Relaxed structures from a DFT study of Mn on Pb's site in Pb2ZrTiO6 (R3m)

They can include metastable forms and reference structures, such as a clean host or a free molecule. Learned potentials proposed many of the starting structures, and made any amorphous part.

A periodic cell (MnO36Pb11Ti6Zr6, charge +5), relaxed in r2SCAN with forces of up to 0.31 eV/Å left:
60
Lattice="5.7339 -6.621 -4.7477 -2.867 8.2762 -4.7477 5.7339 6.621 4.7477" pbc="T T T"
O 4.154 2.491 -7.493
Ti 2.905 1.634 -6.172
O 4.256 0.722 -5.278
O 4.275 5.811 -5.256
O 7.144 5.762 -5.258
O 5.925 -1.681 -5.198
O 2.765 3.329 -5.229
O 1.374 5.8 -5.223
Pb 6.054 3.186 -4.97
Pb 2.913 -1.461 -4.883
Pb 0.35 3.36 -4.867
Pb 3.025 8.16 -4.762
Pb 8.301 8.231 -4.769
Zr 5.679 0.071 -3.808
Zr 3.069 4.831 -3.712
O 3.106 1.762 -2.939
O 5.945 1.866 -2.893
O 8.495 6.769 -2.876
O 1.525 9.135 -2.927
O 4.308 -1.01 -2.819
O 7.322 -0.726 -2.81
O 1.32 4.254 -2.832
O 7.171 4.273 -2.767
O 2.822 6.716 -2.826
O 4.239 9.041 -2.8
O 7.135 9.06 -2.762
O 1.637 -0.45 -2.699
O 0.4 1.682 -2.677
Pb 5.93 6.872 -2.608
Pb 8.49 1.456 -2.491
Pb 0.334 6.535 -2.504
Pb 5.777 -3.249 -2.366
O 4.381 4.11 -2.419
Mn 2.013 1.179 -2.018
Ti 6.005 3.474 -1.667
Ti 2.965 -1.705 -1.511
Ti 8.635 -1.697 -1.477
Ti -0.065 3.421 -1.497
Ti 2.967 8.291 -1.501
O 2.863 0.229 -0.706
O 1.689 2.401 -0.733
O 7.15 7.407 -0.561
O 1.402 7.538 -0.578
O 7.105 2.358 -0.527
O 2.775 9.96 -0.518
O 4.275 12.577 -0.545
O 8.669 -0.049 -0.428
O 10.193 2.469 -0.424
O 4.258 7.474 -0.423
O 5.908 4.796 -0.22
Pb 2.739 5.018 -0.083
Zr 5.653 6.55 0.779
Zr 3.034 11.641 0.837
Zr 8.577 1.776 0.869
Zr 2.74 1.586 0.999
O 2.849 3.44 1.824
O 8.401 3.508 1.932
O 4.31 5.79 2.046
O 4.395 10.702 2.032
Pb 5.735 3.325 2.271

A periodic cell (MnO36Pb11Ti6Zr6, charge +5, atomic moments summing to 1.9 μB), relaxed in r2SCAN with forces of up to 0.13 eV/Å left:
60
Lattice="5.7339 -6.621 -4.7477 -2.867 8.2762 -4.7477 5.7339 6.621 4.7477" pbc="T T T"
O 4.157 2.488 -7.485
Ti 2.908 1.635 -6.173
O 4.251 0.719 -5.273
O 4.272 5.822 -5.259
O 5.933 -1.688 -5.19
O 2.766 3.332 -5.235
O 1.373 5.803 -5.225
O 7.141 5.765 -5.246
Pb 6.041 3.191 -4.957
Pb 2.918 -1.466 -4.883
Pb 0.346 3.353 -4.856
Pb 3.027 8.162 -4.756
Pb 8.304 8.238 -4.772
Zr 5.678 0.072 -3.809
Zr 3.063 4.83 -3.717
O 3.129 1.794 -2.938
O 5.941 1.862 -2.89
O 8.495 6.764 -2.871
O 1.528 9.128 -2.936
O 4.311 -1.017 -2.821
O 7.331 -0.721 -2.82
O 1.331 4.252 -2.831
O 7.19 4.253 -2.752
O 2.821 6.717 -2.83
O 4.237 9.04 -2.797
O 7.14 9.063 -2.775
O 1.648 -0.447 -2.707
O 0.404 1.677 -2.681
Pb 5.933 6.862 -2.605
Pb 8.488 1.462 -2.485
Pb 0.324 6.534 -2.514
Pb 5.778 -3.239 -2.362
O 4.399 4.115 -2.439
Mn 2.025 1.182 -2.026
Ti 6.005 3.47 -1.662
Ti 2.956 -1.705 -1.516
Ti 8.641 -1.693 -1.472
Ti -0.057 3.412 -1.489
Ti 2.96 8.291 -1.501
O 2.866 0.235 -0.71
O 1.661 2.396 -0.716
O 7.144 7.415 -0.563
O 1.4 7.533 -0.578
O 4.278 12.554 -0.551
O 7.089 2.338 -0.524
O 2.766 9.958 -0.522
O 8.659 -0.045 -0.429
O 10.164 2.492 -0.429
O 4.253 7.467 -0.426
O 5.913 4.793 -0.221
Pb 2.723 5.029 -0.079
Zr 5.654 6.55 0.771
Zr 3.043 11.638 0.842
Zr 8.573 1.776 0.87
Zr 2.736 1.595 1.008
O 2.847 3.448 1.826
O 8.383 3.517 1.919
O 4.413 10.693 2.015
O 4.316 5.791 2.056
Pb 5.746 3.319 2.276

A periodic cell (MnO36Pb11Ti6Zr6, atomic moments summing to 4.7 μB), relaxed in r2SCAN with forces of up to 0.12 eV/Å left:
60
Lattice="5.7339 -6.621 -4.7477 -2.867 8.2762 -4.7477 5.7339 6.621 4.7477" pbc="T T T"
O 4.318 2.357 -7.614
Ti 2.828 1.631 -6.245
O 5.6 -1.677 -5.271
O 4.311 0.824 -5.339
O 2.963 3.322 -5.318
O 1.473 5.809 -5.317
O 4.348 5.794 -5.286
O 7.199 5.786 -5.331
Pb 3.006 -1.626 -4.821
Pb 5.561 3.309 -4.826
Pb 2.956 8.188 -4.749
Zr 5.838 -0.028 -3.948
Zr 2.794 4.895 -3.858
Zr 8.523 4.984 -3.879
O 3.008 -3.191 -2.862
O 7.265 -0.908 -2.852
O 4.174 -0.719 -2.887
O 5.555 1.729 -2.888
O 4.41 4.166 -2.887
O 2.973 6.691 -2.888
O 1.566 9.031 -2.889
O 7.335 9.124 -2.872
O 7.092 4.019 -2.825
O 1.303 4.092 -2.802
O 8.637 6.709 -2.84
O 4.293 9.005 -2.83
Pb 8.75 1.782 -2.482
Pb 5.501 6.598 -2.501
Pb -0.159 6.736 -2.535
Pb 5.687 -3.332 -2.444
Mn 3.606 1.214 -2.194
Ti 2.828 -1.694 -1.507
Ti 8.576 -1.629 -1.501
Ti 0.077 3.295 -1.497
Ti 5.774 3.328 -1.51
Ti 2.845 8.318 -1.51
O 2.891 0.008 -0.605
O 4.245 2.472 -0.638
O 9.979 2.477 -0.588
O 1.441 7.438 -0.579
O 8.628 -0.02 -0.521
O 7.117 2.47 -0.512
O 5.651 4.942 -0.54
O 4.293 7.417 -0.549
O 7.202 7.465 -0.51
O 2.923 9.908 -0.543
O 4.363 12.38 -0.503
O 1.31 2.471 -0.418
Pb 0.018 0.096 -0.057
Pb 3.027 4.99 -0.065
Pb 5.567 9.95 -0.039
Zr 2.884 1.669 0.828
Zr 8.604 1.671 0.864
Zr 5.813 6.651 0.884
O 2.975 3.382 1.883
O 4.266 5.707 1.87
O 7.211 5.655 1.924
O 5.633 8.365 1.918
O 4.306 10.667 1.862
Pb 5.602 3.442 2.242

A periodic cell (MnO36Pb11Ti6Zr6, charge +2, atomic moments summing to 2.9 μB), relaxed in r2SCAN with forces of up to 0.12 eV/Å left:
60
Lattice="5.7339 -6.621 -4.7477 -2.867 8.2762 -4.7477 5.7339 6.621 4.7477" pbc="T T T"
O 4.176 2.495 -7.494
Ti 2.868 1.658 -6.2
O 4.271 0.697 -5.368
O 4.215 5.867 -5.288
O 5.87 -1.683 -5.191
O 2.782 3.27 -5.188
O 1.356 5.732 -5.199
O 7.069 5.754 -5.204
Pb 6.046 3.229 -5.09
Pb 2.831 -1.527 -4.839
Pb 0.329 3.314 -4.783
Pb 2.96 8.187 -4.755
Zr 5.377 0.276 -3.662
Zr 3.04 4.859 -3.747
O 6.118 2.047 -2.988
O 8.538 6.789 -2.946
O 1.513 9.234 -2.908
O 4.348 -1.185 -2.762
O 1.681 -0.578 -2.798
O 7.189 -0.605 -2.832
O 3.622 1.408 -2.771
O 0.47 1.723 -2.834
O 1.372 4.28 -2.789
O 2.828 6.767 -2.846
O 4.211 9.108 -2.786
O 7.162 9.05 -2.788
O 7.265 4.403 -2.583
Pb 5.95 6.819 -2.644
Pb 8.44 1.437 -2.542
O 4.487 4.243 -2.543
Pb 5.744 -3.158 -2.428
Pb 0.209 6.542 -2.433
Mn 2.1 1.09 -2.025
Ti 6.002 3.536 -1.667
Ti 2.937 -1.728 -1.465
Ti 8.635 -1.692 -1.472
Ti 0.009 3.383 -1.475
Ti 2.944 8.262 -1.502
O 1.721 2.465 -0.714
O 2.87 0.088 -0.59
O 7.157 7.335 -0.624
O 1.375 7.547 -0.604
O 4.252 12.482 -0.568
O 7.083 2.366 -0.517
O 2.732 9.944 -0.466
O 8.628 -0.046 -0.416
O 10.206 2.468 -0.434
O 4.256 7.48 -0.43
O 5.869 4.783 -0.186
Pb 11.246 -0.051 -0.062
Pb 2.544 5.115 -0.033
Zr 8.596 1.742 0.838
Zr 5.659 6.562 0.819
Zr 3.053 11.608 0.855
Zr 2.713 1.627 0.964
O 2.762 3.495 1.846
O 8.385 3.447 1.925
O 4.462 10.699 1.986
O 4.263 5.833 2.07
Pb 5.834 3.232 2.21

A periodic cell (MnO36Pb11Ti6Zr6, charge +4, atomic moments summing to 1 μB), relaxed in r2SCAN with forces of up to 0.12 eV/Å left:
60
Lattice="5.7339 -6.621 -4.7477 -2.867 8.2762 -4.7477 5.7339 6.621 4.7477" pbc="T T T"
O 4.167 2.487 -7.468
Ti 2.904 1.636 -6.175
O 4.242 0.724 -5.259
O 4.277 5.814 -5.264
O 5.918 -1.684 -5.193
O 2.76 3.33 -5.233
O 1.383 5.812 -5.219
O 7.146 5.781 -5.24
Pb 6.044 3.198 -4.955
Pb 2.923 -1.466 -4.881
Pb 0.343 3.35 -4.853
Pb 3.009 8.165 -4.779
Zr 5.676 0.077 -3.812
Zr 3.062 4.839 -3.72
O 3.127 1.789 -2.926
O 5.948 1.858 -2.88
O 8.509 6.751 -2.854
O 1.516 9.133 -2.912
O 4.313 -1.003 -2.81
O 7.32 -0.732 -2.827
O 7.198 4.246 -2.757
O 1.337 4.253 -2.829
O 2.824 6.717 -2.825
O 4.234 9.057 -2.79
O 7.141 9.053 -2.784
O 1.644 -0.453 -2.704
O 0.405 1.676 -2.686
Pb 5.939 6.866 -2.612
Pb 8.484 1.458 -2.486
O 4.406 4.107 -2.457
Pb 0.32 6.537 -2.523
Pb 5.773 -3.238 -2.373
Mn 2.019 1.178 -2.019
Ti 6.011 3.477 -1.663
Ti 2.961 -1.717 -1.517
Ti 8.641 -1.689 -1.474
Ti -0.063 3.414 -1.487
Ti 2.954 8.291 -1.506
O 2.859 0.231 -0.701
O 1.651 2.39 -0.711
O 7.138 7.416 -0.562
O 1.401 7.522 -0.572
O 7.096 2.365 -0.516
O 2.759 9.954 -0.515
O 4.297 12.537 -0.542
O 8.639 -0.037 -0.439
O 10.157 2.502 -0.434
O 4.251 7.47 -0.426
O 5.91 4.814 -0.248
Pb 2.718 5.041 -0.071
Pb 11.197 -0.052 -0.041
Zr 5.647 6.549 0.766
Zr 3.045 11.641 0.843
Zr 8.58 1.768 0.863
Zr 2.739 1.596 1.018
O 2.85 3.443 1.832
O 8.416 3.509 1.926
O 4.303 5.796 2.044
O 4.42 10.688 2.004
Pb 5.747 3.29 2.266

A periodic cell (MnO36Pb11Ti6Zr6, charge +2, atomic moments summing to 2.9 μB), relaxed in r2SCAN with forces of up to 0.14 eV/Å left:
60
Lattice="5.7339 -6.621 -4.7477 -2.867 8.2762 -4.7477 5.7339 6.621 4.7477" pbc="T T T"
O 4.296 2.364 -7.69
O 3.073 -0.071 -7.155
Ti 2.849 1.659 -6.188
O 7.082 5.606 -5.402
O 2.873 3.329 -5.257
O 4.278 5.795 -5.288
O 5.758 -1.779 -5.153
O 4.448 0.983 -5.233
O 1.407 5.973 -5.144
Pb 5.806 3.521 -4.825
Mn 5.897 -5.725 -4.327
Zr 8.637 5.477 -4.071
Zr 2.792 4.95 -3.903
Zr 5.652 0.04 -3.834
O 7.448 8.965 -2.959
O 3.221 -3.29 -2.891
O 0.155 1.773 -2.907
O 4.498 4.152 -2.859
O 7.318 4.196 -2.895
O 3.097 6.701 -2.85
O 7.199 -0.908 -2.81
O 5.967 1.806 -2.84
Pb 8.425 2.059 -2.847
O 1.502 8.911 -2.826
Pb 2.602 1.731 -2.69
O 4.376 9.149 -2.714
O 1.559 4.016 -2.56
Pb 5.955 -3.142 -2.475
O 4.231 -0.641 -2.534
Pb 5.528 6.558 -2.524
Pb -0.075 6.788 -2.406
Ti 2.948 -1.903 -1.805
Ti 8.644 -1.541 -1.552
Ti -0.063 3.382 -1.639
Ti 5.701 3.296 -1.537
Ti 2.873 8.321 -1.55
O 4.46 12.067 -0.719
O 5.875 4.959 -0.558
Pb 8.36 5.009 -0.589
O 1.529 1.848 -0.517
O 4.397 2.424 -0.542
O 7.32 2.584 -0.55
O 1.558 7.304 -0.518
O 4.359 7.378 -0.537
O 8.45 -0.102 -0.441
O 10.406 2.121 -0.449
O 7.306 7.453 -0.387
O 2.95 9.794 -0.416
Pb 5.459 9.88 -0.33
Pb 5.862 -0.194 -0.197
Pb 2.714 5.212 -0.21
O 3.089 14.172 -0.134
Zr 8.634 1.591 0.717
Zr 3.042 1.799 0.908
Zr 5.714 6.636 0.914
O 2.742 3.382 1.915
O 4.234 5.643 1.895
O 7.248 5.591 1.935
O 4.441 10.716 1.959
Pb 5.763 3.544 2.154

A periodic cell (MnO36Pb11Ti6Zr6, charge +5), relaxed in HSE06:
60
Lattice="5.7339 -6.621 -4.7477 -2.867 8.2762 -4.7477 5.7339 6.621 4.7477" pbc="T T T"
O 4.302 2.331 -7.953
O 1.838 2.375 -7.904
O 3.101 -0.055 -7.358
Pb 3.236 5.252 -6.786
Ti 2.875 1.561 -6.384
O 2.998 3.541 -5.634
O 5.715 -1.63 -5.346
O 4.434 1.078 -5.332
O 7.26 5.773 -5.278
O 1.631 5.943 -5.337
O 4.718 -4.36 -5.156
O 4.425 5.884 -5.055
Pb 5.787 3.398 -4.761
Mn 5.925 -5.628 -4.536
Zr 5.461 0.039 -3.851
Zr 8.701 5.077 -3.929
Zr 2.871 4.988 -3.763
O 3.286 -3.317 -2.883
O 4.42 3.981 -2.85
O 7.269 4.056 -2.874
O 6.811 -1.246 -2.816
O 5.929 1.686 -2.761
O 1.493 8.936 -2.757
O 4.395 9.047 -2.826
Pb 8.36 1.848 -2.688
O 1.494 3.989 -2.704
O 2.988 6.628 -2.69
O 4.014 -0.573 -2.634
Pb 2.566 1.746 -2.599
O 8.355 -3.313 -2.544
Pb 5.58 6.61 -2.459
Pb -0.061 6.763 -2.455
Ti 2.978 -1.955 -1.815
Ti -0.049 3.44 -1.612
Ti 5.66 3.263 -1.489
Ti 8.82 -1.605 -1.394
Ti 2.845 8.29 -1.44
O 8.476 0.012 -0.629
O 5.829 4.963 -0.635
O 7.302 7.571 -0.567
O 4.503 12.245 -0.632
O 4.396 2.418 -0.456
O 7.319 2.611 -0.502
O 4.394 7.433 -0.521
O 2.998 9.839 -0.47
O 1.468 2.206 -0.446
Pb 8.265 4.925 -0.435
O 1.6 7.344 -0.355
Pb 2.615 5.208 -0.199
Pb 5.596 9.721 -0.197
Pb 5.923 -0.016 -0.056
Zr 8.694 1.571 0.74
Zr 3.037 1.853 1.011
Zr 5.64 6.543 0.95
O 7.184 5.43 1.799
O 4.078 5.617 1.836
O 5.91 8.312 1.819
O 4.418 10.595 1.933
Pb 5.894 3.402 2.285
O 5.896 6.431 4.046

A periodic cell (MnO36Pb11Ti6Zr6, charge +4, net moment 1 μB), relaxed in HSE06 with forces of up to 0.24 eV/Å left:
60
Lattice="5.7339 -6.621 -4.7477 -2.867 8.2762 -4.7477 5.7339 6.621 4.7477" pbc="T T T"
O 1.844 2.448 -7.85
O 4.253 2.41 -7.894
O 3.071 -0.036 -7.341
Ti 2.898 1.601 -6.193
O 5.752 -1.711 -5.259
O 4.448 0.978 -5.296
O 2.957 3.309 -5.317
O 7.167 5.733 -5.28
O 4.307 5.852 -5.257
O 1.449 5.931 -5.183
O 4.726 -4.427 -5.114
Pb 2.977 8.05 -4.899
Pb 5.736 3.397 -4.799
Mn 5.893 -5.609 -4.436
Zr 2.825 4.934 -3.906
Zr 8.619 5.144 -3.927
Zr 5.639 -0.016 -3.818
O 0.182 1.748 -2.899
O 5.928 1.764 -2.851
O 4.488 4.098 -2.87
O 3.13 -3.333 -2.835
O 7.217 -0.899 -2.845
O 7.27 4.068 -2.828
O 3.061 6.663 -2.834
O 1.502 8.919 -2.817
Pb 2.619 1.734 -2.711
Pb 8.331 1.835 -2.721
O 4.411 9.047 -2.732
O 4.217 -0.7 -2.577
O 1.543 3.997 -2.629
Pb 5.49 6.562 -2.512
Pb 5.962 -3.126 -2.4
Pb -0.049 6.687 -2.421
Ti 2.952 -1.948 -1.772
Ti -0.009 3.425 -1.66
Ti 8.688 -1.57 -1.473
Ti 5.682 3.299 -1.529
Ti 2.842 8.294 -1.508
O 4.35 2.426 -0.57
O 5.87 4.937 -0.576
O 4.419 12.258 -0.604
O 8.497 -0.046 -0.513
O 7.322 2.57 -0.543
Pb 8.301 4.98 -0.488
O 1.569 7.335 -0.504
O 4.362 7.38 -0.519
O 7.327 7.466 -0.457
O 1.423 2.1 -0.427
O 2.983 9.803 -0.442
Pb 5.457 9.822 -0.271
Pb 2.751 5.235 -0.128
Zr 8.565 1.581 0.755
Zr 3.103 1.848 0.945
Zr 5.709 6.62 0.932
O 4.246 5.635 1.902
O 7.263 5.594 1.898
O 2.807 3.364 2.022
O 4.445 10.654 1.954
Pb 5.768 3.574 2.296
O 5.844 6.382 4.197

A periodic cell (MnO36Pb11Ti6Zr6, charge +3), relaxed in HSE06 with forces of up to 0.24 eV/Å left:
60
Lattice="5.7339 -6.621 -4.7477 -2.867 8.2762 -4.7477 5.7339 6.621 4.7477" pbc="T T T"
O 1.819 2.442 -7.798
O 4.273 2.41 -7.843
O 3.072 -0.052 -7.339
Ti 2.876 1.628 -6.228
O 5.75 -1.699 -5.257
O 4.447 0.975 -5.298
O 2.959 3.319 -5.311
O 7.164 5.723 -5.289
O 4.31 5.849 -5.262
O 1.448 5.921 -5.187
O 4.694 -4.385 -5.137
Pb 3.004 8.077 -4.876
Pb 5.718 3.387 -4.787
Mn 5.898 -5.633 -4.455
Zr 2.817 4.937 -3.895
Zr 8.621 5.138 -3.933
Zr 5.625 -0.013 -3.823
O 7.22 -0.896 -2.859
O 0.177 1.748 -2.916
O 4.484 4.091 -2.867
O 3.122 -3.331 -2.836
O 5.928 1.76 -2.846
O 7.273 4.061 -2.839
O 3.068 6.668 -2.837
O 1.52 8.93 -2.829
O 4.42 9.038 -2.754
Pb 8.345 1.839 -2.696
O 4.22 -0.713 -2.58
Pb 2.594 1.778 -2.645
O 1.541 3.993 -2.637
Pb 5.505 6.574 -2.504
Pb 5.953 -3.154 -2.395
Pb -0.088 6.726 -2.423
Ti 2.951 -1.95 -1.772
Ti -0.033 3.409 -1.614
Ti 8.686 -1.581 -1.48
Ti 5.689 3.284 -1.516
Ti 2.843 8.3 -1.519
O 4.37 2.418 -0.556
O 5.878 4.934 -0.58
O 4.421 12.252 -0.606
O 8.489 -0.05 -0.528
O 1.449 2.141 -0.451
O 7.33 2.564 -0.55
Pb 8.307 4.982 -0.49
O 1.572 7.345 -0.511
O 4.367 7.378 -0.526
O 7.309 7.469 -0.489
O 2.995 9.807 -0.454
Pb 5.472 9.813 -0.248
Pb 2.735 5.24 -0.128
Zr 8.635 1.565 0.758
Zr 5.716 6.614 0.927
Zr 3.06 1.842 0.95
O 4.249 5.629 1.892
O 7.266 5.58 1.879
O 2.803 3.372 2.018
O 4.437 10.643 1.955
Pb 5.771 3.561 2.29
O 5.857 6.373 4.195

A periodic cell (MnO36Pb11Ti6Zr6, charge +2, net moment 1 μB), relaxed in HSE06:
60
Lattice="5.7339 -6.621 -4.7477 -2.867 8.2762 -4.7477 5.7339 6.621 4.7477" pbc="T T T"
O 4.181 2.35 -7.789
Ti 2.836 1.721 -6.247
O 5.822 -1.645 -5.357
O 4.309 0.787 -5.385
O 2.972 3.263 -5.317
O 7.068 5.728 -5.27
O 1.342 5.78 -5.292
O 4.264 5.834 -5.329
Pb 5.648 3.316 -4.786
Pb -0.013 3.34 -4.745
Mn -1.668 7.563 -4.228
Zr 5.647 0.039 -3.899
Zr 8.545 4.826 -3.925
Zr 2.899 5.038 -3.937
O 8.748 6.771 -3.064
O 7.166 -0.905 -2.911
O 5.797 1.739 -2.893
O 4.349 4.027 -2.885
O 1.415 4.062 -2.918
O 4.247 8.951 -2.917
O 1.524 9.085 -2.85
O 4.173 -0.922 -2.844
O 7.104 4.078 -2.794
O 2.812 6.681 -2.82
O 7.139 8.954 -2.691
Pb 6.003 -3.125 -2.555
Pb 2.741 1.977 -2.506
Pb 8.412 1.651 -2.411
Pb 5.681 6.803 -2.435
Pb 0.267 6.467 -2.349
Ti 2.973 -1.797 -1.685
Ti 8.694 -1.629 -1.451
Ti -0.049 3.238 -1.455
Ti 5.714 3.352 -1.476
Ti 2.878 8.325 -1.545
O 8.504 0.013 -0.566
O 4.291 2.417 -0.58
O 1.466 2.576 -0.581
O 7.263 7.318 -0.565
O 1.48 7.429 -0.566
O 4.332 7.46 -0.578
O 2.95 9.935 -0.58
O 7.104 2.434 -0.538
O 10.026 2.547 -0.494
O 5.73 4.91 -0.513
O 4.171 12.612 -0.502
O 2.57 -0.125 -0.39
Pb 8.426 5.123 -0.18
Pb 5.882 0.139 -0.082
Pb 2.765 5.076 -0.062
Zr 8.744 1.605 0.879
Zr 2.948 1.741 0.865
Zr 5.68 6.646 0.921
O 7.192 5.653 1.816
O 2.738 3.382 1.931
O 4.196 5.698 1.908
O 5.776 8.397 1.89
O 4.386 10.742 1.867
O 8.442 3.312 2.011
Pb 5.827 3.485 2.21

A periodic cell (MnO36Pb11Ti6Zr6, charge +2, net moment 3 μB), relaxed in HSE06 with forces of up to 0.23 eV/Å left:
60
Lattice="5.7339 -6.621 -4.7477 -2.867 8.2762 -4.7477 5.7339 6.621 4.7477" pbc="T T T"
O 4.184 2.358 -7.772
Ti 2.844 1.699 -6.301
O 5.847 -1.636 -5.373
O 4.366 0.757 -5.45
O 2.989 3.247 -5.335
O 1.352 5.75 -5.334
O 7.058 5.713 -5.284
O 4.255 5.831 -5.316
Pb 5.679 3.32 -4.802
Pb -0.027 3.398 -4.753
Mn -1.641 7.547 -4.217
Zr 5.68 0.044 -3.875
Zr 8.541 4.881 -3.881
Zr 2.895 4.983 -3.949
O 8.646 6.748 -3.012
O 4.16 -0.891 -2.867
O 7.172 -0.893 -2.888
O 5.773 1.745 -2.888
O 4.344 4.045 -2.88
O 1.367 4.094 -2.927
O 4.228 8.916 -2.915
O 7.09 4.079 -2.784
O 2.627 6.66 -2.833
O 1.519 9.096 -2.832
O 7.112 8.981 -2.672
Pb 6.013 -3.17 -2.559
Pb 5.763 6.826 -2.461
Pb 8.427 1.653 -2.394
Pb 2.756 1.869 -2.45
Pb 0.376 6.444 -2.261
Ti 2.984 -1.736 -1.652
Ti -0.048 3.205 -1.486
Ti 5.712 3.365 -1.478
Ti 2.914 8.373 -1.522
Ti 8.682 -1.621 -1.448
O 8.512 0.008 -0.56
O 4.277 2.423 -0.59
O 1.452 2.571 -0.598
O 7.272 7.311 -0.567
O 1.47 7.441 -0.551
O 4.327 7.445 -0.608
O 2.948 9.926 -0.553
O 2.658 -0.078 -0.477
O 7.095 2.424 -0.535
O 10.016 2.548 -0.498
O 5.712 4.904 -0.501
O 4.2 12.59 -0.496
Pb 8.464 5.135 -0.173
Pb 5.848 0.127 -0.077
Pb 2.809 5.025 -0.035
Zr 8.715 1.648 0.885
Zr 2.955 1.697 0.856
Zr 5.678 6.659 0.895
O 7.17 5.662 1.81
O 2.71 3.379 1.902
O 4.198 5.696 1.902
O 5.756 8.4 1.891
O 4.389 10.76 1.874
O 8.423 3.332 1.997
Pb 5.838 3.543 2.216

A periodic cell (MnO36Pb11Ti6Zr6, charge +1, net moment 4 μB), relaxed in HSE06 with forces of up to 0.21 eV/Å left:
60
Lattice="5.7339 -6.621 -4.7477 -2.867 8.2762 -4.7477 5.7339 6.621 4.7477" pbc="T T T"
O 4.187 2.37 -7.779
Ti 2.849 1.687 -6.267
O 4.325 0.825 -5.353
O 5.803 -1.645 -5.342
O 2.984 3.28 -5.35
O 7.068 5.719 -5.285
O 1.36 5.805 -5.296
O 4.266 5.824 -5.332
Pb 5.65 3.297 -4.786
Mn -1.745 7.61 -4.277
Zr 5.666 0.031 -3.893
Zr 8.542 4.876 -3.887
Zr 2.902 5.003 -3.913
O 8.66 6.739 -3.003
O 4.169 -0.89 -2.851
O 7.175 -0.908 -2.902
O 5.809 1.732 -2.88
O 4.373 4.034 -2.899
O 1.396 4.086 -2.912
O 4.244 8.991 -2.921
O 7.106 4.066 -2.803
O 2.851 6.687 -2.838
O 1.524 9.067 -2.847
O 7.132 8.993 -2.688
Pb 5.987 -3.212 -2.518
Pb 2.686 1.83 -2.469
Pb 8.413 1.661 -2.404
Pb 0.258 6.477 -2.354
Pb 5.72 6.807 -2.449
Ti 2.983 -1.719 -1.633
Ti 8.681 -1.634 -1.458
Ti -0.054 3.256 -1.463
Ti 5.702 3.346 -1.483
Ti 2.887 8.325 -1.524
O 8.501 0.003 -0.557
O 4.294 2.434 -0.578
O 1.461 2.591 -0.589
O 7.271 7.335 -0.56
O 1.503 7.436 -0.556
O 4.357 7.498 -0.582
O 2.963 9.954 -0.588
O 2.604 -0.043 -0.519
O 7.116 2.459 -0.543
O 10.029 2.541 -0.501
O 5.727 4.926 -0.536
O 4.181 12.62 -0.509
Pb 5.898 0.089 -0.056
Pb 8.426 5.104 -0.143
Pb 2.738 4.998 -0.044
Pb 5.708 9.946 0
Zr 2.954 1.693 0.846
Zr 8.73 1.641 0.893
Zr 5.656 6.631 0.9
O 7.181 5.668 1.798
O 2.726 3.37 1.9
O 4.186 5.7 1.903
O 5.801 8.381 1.889
O 4.385 10.705 1.859
O 8.447 3.35 1.998
Pb 5.862 3.431 2.242

A periodic cell (MnO36Pb11Ti6Zr6, net moment 5 μB), relaxed in HSE06 with forces of up to 0.10 eV/Å left:
60
Lattice="5.7339 -6.621 -4.7477 -2.867 8.2762 -4.7477 5.7339 6.621 4.7477" pbc="T T T"
O 4.177 2.451 -7.681
Ti 2.892 1.674 -6.264
O 5.798 -1.647 -5.345
O 4.328 0.837 -5.337
O 2.917 3.29 -5.336
O 1.354 5.808 -5.274
O 4.274 5.8 -5.336
O 7.093 5.768 -5.272
Pb 5.724 3.307 -4.757
Pb 0.026 3.334 -4.742
Mn -2.139 7.843 -4.521
Zr 5.669 -0.005 -3.881
Zr 8.593 4.933 -3.873
Zr 2.915 4.986 -3.884
O 4.157 -0.881 -2.853
O 7.194 -0.902 -2.902
O 5.818 1.718 -2.873
O 4.399 4.037 -2.886
O 1.394 4.091 -2.9
O 2.864 6.695 -2.852
O 8.631 6.7 -2.9
O 4.231 9.024 -2.917
O 7.127 4.033 -2.847
O 1.503 9.026 -2.848
O 7.155 8.975 -2.75
Pb 5.984 -3.323 -2.486
Pb 5.815 6.813 -2.462
Pb 2.7 1.721 -2.441
Pb 8.394 1.684 -2.434
Pb 0.181 6.558 -2.405
Ti 2.955 -1.683 -1.559
Ti 8.672 -1.634 -1.469
Ti -0.043 3.275 -1.475
Ti 5.693 3.336 -1.476
Ti 2.888 8.305 -1.503
O 2.667 -0.003 -0.58
O 8.503 -0.008 -0.562
O 4.309 2.455 -0.559
O 7.14 2.464 -0.562
O 1.456 2.568 -0.583
O 5.76 4.93 -0.55
O 1.497 7.435 -0.552
O 4.355 7.494 -0.591
O 2.926 9.934 -0.587
O 4.202 12.542 -0.563
O 10.054 2.515 -0.52
O 7.253 7.361 -0.547
Pb 8.434 5.086 -0.103
Pb 5.889 0.049 -0.032
Pb 2.731 4.95 -0.032
Zr 2.929 1.645 0.864
Zr 8.718 1.66 0.88
Zr 5.647 6.627 0.886
O 7.18 5.695 1.814
O 2.744 3.378 1.88
O 4.19 5.713 1.911
O 5.821 8.363 1.897
O 4.408 10.692 1.857
O 8.472 3.371 1.959
Pb 5.91 3.392 2.276
